How well do first-principles methods describe Na3Cd2IrO6 (C2/m)?

Volume: calculated: r2SCAN meta-GGA 12.33 Å³/atom; DFT (PBE) 12.91 Å³/atom | lab: 12.34 Å³/atom (diffraction)